Q: What does HSE give for selenium incorporated on the oxygen sublattice (site 1 of 3) in Sr2SnO4 [P42/ncm] (1 of 16 replaced)?
A: The calculated largest spacing between adjacent energy levels near the Fermi level is 3.028 eV and the calculated energy gap between occupied and unoccupied states is 3.028 eV.
Experimentally, undoped Sr2SnO4 (Cmce) has an optical gap of 4.6 eV (roughly, at an unstated temperature, by optical absorption).

Task: estimate the GGA-PBEsol result for a neutral scandium-on-yttrium antisite (site 1 of 2) in Y2ScInN4 [Pmm2] (32 atoms/cell).
Answer: calculated largest spacing between adjacent energy levels near the Fermi level 0.737 eV and calculated energy gap between occupied and unoccupied states 0.737 eV